First-principles data

We ran HSE06 on Hf3ScP2 (P-4m2) and found that its DOS near E$_F$ (about ±0.2 eV) is 0.496 states/eV per atom.
We ran HISS on Sc$_2$CoSn (P4/mmm) and found that its DOS near E$_F$ (about ±0.2 eV) is 0.340 states/eV per atom and its spin polarisation in the vicinity of the Fermi level is -3.64 %.
We ran MS1 on V7Sn (I4/mmm) and found that its DOS near E$_F$ (about ±0.2 eV) is 1.220 states/eV per atom.
When AgCu (P4/mmm) is calculated with WC, the DOS near E$_F$ (about ±0.2 eV) is 0.294 states/eV per atom and the Fermi velocity averaged over the Fermi surface is 9.889 10⁵ m/s.
When TiCo5 (F-43m) (+2.25% biaxial strain in the (001) plane) is calculated with LDA, the DOS near E$_F$ (about ±0.2 eV) is 1.366 states/eV per atom, the spin polarisation in the vicinity of the Fermi level is -61.52 %, the maximum local spin moment is 1.643 Bohr magnetons, the E$_{MAE}$ (easy axis > 0) is -0.027 meV atom⁻¹, the magnetocrystalline anisotropy energy per unit volume (positive values favor an easy axis) is -0.389 MJ/m³ and the μ$_{orb}$ of the most magnetic element is 0.063 Bohr magnetons.
When SrZnSi (P$\bar{6}$m2) is calculated with HISS, the DOS near E$_F$ (about ±0.2 eV) is 0.215 states/eV per atom and the Fermi velocity averaged over the Fermi surface is 4.244 10⁵ m/s.
When IrCoRhAl4 (Amm2) (+2% biaxial strain in the (001) plane, other dimensions held) is calculated with r2SCAN+rVV10, the DOS near E$_F$ (about ±0.2 eV) is 0.411 states/eV per atom, the strain energy E$_s$ is 14.36 meV atom⁻¹ and the mean in-plane normal stress in the tension-positive convention is 7.800 GPa.
We ran mBEEF on Hf2TaV3C4 (P-3m1) and found that its DOS near E$_F$ (about ±0.2 eV) is 0.430 states/eV per atom, its spin polarisation in the vicinity of the Fermi level is 29.33 % and its maximum local spin moment is 1.360 Bohr magnetons.
We ran r²SCAN on FeCo$_4$Ni$_2$ (R3m) (-1.5% biaxial strain parallel to (0001)) and found that its DOS near E$_F$ (about ±0.2 eV) is 0.810 states/eV per atom, its spin polarisation in the vicinity of the Fermi level is -68.84 % and its maximum local spin moment is 2.653 Bohr magnetons.
When Y$_2$CuZn$_4$Ga$_3$ (P$\bar{4}$m2) is calculated with GGA-PBEsol, the DOS near E$_F$ (about ±0.2 eV) is 0.339 states/eV per atom.
When Ti$_2$W$_2$Cu$_3$ (P3m1) is calculated with WC, the DOS near E$_F$ (about ±0.2 eV) is 0.816 states/eV per atom.
When MgIn2 (I4/mmm) (+1.5% uniaxial strain along [110]) is calculated with GGA-PBEsol, the DOS near E$_F$ (about ±0.2 eV) is 0.445 states/eV per atom, the Fermi velocity averaged over the Fermi surface is 11.02 10⁵ m/s, the strain energy E$_s$ is -0.224 meV atom⁻¹ and the axial stress under uniaxial loading (tensile positive) is 0.160 GPa.
We ran GGA-PBEsol on V$_6$MnRu (P4/mmm) and found that its DOS near E$_F$ (about ±0.2 eV) is 0.777 states/eV per atom.
We ran HSE06 on CoCuInSb (P2/m) and found that its DOS near E$_F$ (about ±0.2 eV) is 0.282 states/eV per atom.
When LaAu$_4$Sn$_3$ (P4/mmm) is calculated with BLYP, the DOS near E$_F$ (about ±0.2 eV) is 0.438 states/eV per atom.
When Ta$_2$WMo$_6$ (C2/m) (+2% strain applied along the [001] axis) is calculated with HSE06, the DOS near E$_F$ (about ±0.2 eV) is 0.386 states/eV per atom, the strain energy E$_s$ is 5.862 meV atom⁻¹ and the axial stress under uniaxial loading (tensile positive) is 6.040 GPa.
When MoSi2-type Au$_2$Al (I4/mmm) is calculated with sX-LDA, the DOS near E$_F$ (about ±0.2 eV) is 0.216 states/eV per atom and the Fermi velocity averaged over the Fermi surface is 13.12 10⁵ m/s.
We ran vdW-DF3-opt1 on LaPtAlO$_6$ (P312) ((10$\bar{1}$0) plane strained biaxially by -3%, remaining dimensions unchanged) and found that its DOS near E$_F$ (about ±0.2 eV) is 0.841 states/eV per atom.
We ran WC on TiMnSb (P4/nmm) and found that its DOS near E$_F$ (about ±0.2 eV) is 0.538 states/eV per atom.
We ran GGA-PBEsol on HfV3Ga2C2 (P3m1) and found that its DOS near E$_F$ (about ±0.2 eV) is 0.524 states/eV per atom.
We ran GGA-PBEsol on UIrAl (P$\bar{6}$2m) and found that its DOS near E$_F$ (about ±0.2 eV) is 1.645 states/eV per atom, its spin polarisation in the vicinity of the Fermi level is 51.47 % and its maximum local spin moment is 1.444 Bohr magnetons. In experiments on it, the ordered moment is 0.93 μB (for U, give or take 0.1, at a low temperature, by neutron diffraction, on a single crystal).
When gadolinium dicarbide (C2/m) is calculated with GGA-PBEsol, the DOS near E$_F$ (about ±0.2 eV) is 0.130 states/eV per atom, the spin polarisation in the vicinity of the Fermi level is 15.40 %, the isotropic shear modulus μ (Hill approximation) is 43.91 GPa, the polycrystalline Young's modulus (Hill) is 116.2 GPa, the maximum local spin moment is 6.855 Bohr magnetons and the VRH Poisson's ratio is 0.323.
We ran r²SCAN on CrFe2Cu (I4/mmm) (remark: doubtful) and found that its DOS near E$_F$ (about ±0.2 eV) is 0.617 states/eV per atom, its Fermi velocity averaged over the Fermi surface is 3.242 10⁵ m/s, its spin polarisation in the vicinity of the Fermi level is -52.54 %, its isotropic shear modulus μ (Hill approximation) is 79.69 GPa, its polycrystalline Young's modulus (Hill) is 200.0 GPa and its single-crystal elastic constant C11 is 206.0 GPa.
We ran r2SCAN+SOC on La4GeSi3 (Pmm2) (-1.5% biaxial strain in the (001) plane) and found that its DOS near E$_F$ (about ±0.2 eV) is 0.840 states/eV per atom.